antifluorite sodium selenide, at 2 GPa by PBEsol -> average volume per atom 24 A^3/atom; vs experiment: Na2Se (Fm-3m) at ambient pressure: volume = 26.31 Å³/atom (diffraction)
K1 P1 Zn1 [P6<sub>3</sub>/mmc] by TASK -> calculated energy gap 2.1 eV